First-principles data

HSE06 run on tetragonal rutile stannic oxide, at 4.5 GPa finished: mean atomic volume = 12 Å³/atom [measured: SnO2 (P42/mnm) at ambient pressure: volume 11.92 Å³/atom (diffraction)]